First-principles data

Crystal & Space group & Case & Functional & Remark & Result & experimental value \\
\hline
TiCoIrAl & P4222 & - & PET-OMat-S (machine-learned potential) & - & volume per atom 14 Å^3/atom & - \\
Cu4LiAl & C2/m & -1% axial strain in the [001] direction & PBEsol & - & density of states within about 0.2 eV of the Fermi energy 0.296 states/eV per atom; E_strained − E_unstrained 0.477 meV atom⁻¹; axial stress under uniaxial loading (tensile positive) -1.201 GPa & - \\
ScGa2AlN4 & Pm & pressurized to 2 GPa & r2SCAN+rVV10 & - & conduction-band effective mass 0.29 m₀ & - \\
In4SnSe8 & R3m & - & WC & - & density of states within about 0.4 eV of the Fermi energy 0.411 states/eV per atom & - \\
In6P3AsSb2 & P3m1 & - & r2SCAN & - & E_form -0.3 eV per atom & - \\
In7P4As3 & R3m & ordered R3m structure with 43% unlike-atom pairs & revPBE0 & doubtful: it includes the strain energy of another functional's geometry & total energy with respect to the R3m configuration with 29% unlike-atom pairs 0.132 meV atom⁻¹ & - \\
CuCoPtPd & Pmmm & - & PBEsol & without LO-TO splitting & highest Γ-point phonon frequency 238 cm^-1 & - \\
C8H7Cl4N2O2 & P21/m & pressurized to 3 GPa & LDA & - & volume per atom 10 Å^3/atom & C8H7Cl4N2O2 (P21/m) at ambient pressure: volume = 11.99 Å³/atom (100 K, diffraction) \\
rutile TiO2 & P42/mnm & - & GFN1-xTB (tight binding) & - & isotropic shear modulus μ (Hill approximation) 87.69 GPa; Hill-averaged Young's modulus 219.1 GPa; energy per atom referenced to the Pbcn structure 38.65 meV atom⁻¹; Poisson's ratio (Hill) 0.249 & shear modulus = 112.4 GPa (rutile, 298 K, isotropic average), Young's modulus = 290 GPa (rutile), Poisson's ratio = 0.28 (rutile) \\
Sn3WN6 & Cmc21 & - & PBEsol & - & volume per atom 13 Å^3/atom & - \\
Rh4Cu3Ag2 & Imm2 & - & PBEsol & - & volume per atom 14 Å^3/atom & - \\
K2HgTiSe4 & I-42m & - & MACE-MPA-0+D3(BJ) (machine-learned potential) & - & E_form -1.0 eV per atom & - \\
C6FI2N3O6 & C2 & - & HISS+SOC & - & calculated lowest direct bandgap 3.025 eV & - \\
HfSn2PtS8 & P2/m & - & rev-vdW-DF2 & - & volume per atom 22 Å^3/atom & - \\
Hg5Mg2S7 & R-3m & - & PBEsol & - & E_form -0.4 eV per atom & - \\
C2HCl5 & Pnma & pressurized to 1.5 GPa & r2SCAN+rVV10+SOC & - & hole effective mass (harmonic mean over directions) 2.618 m₀ & - \\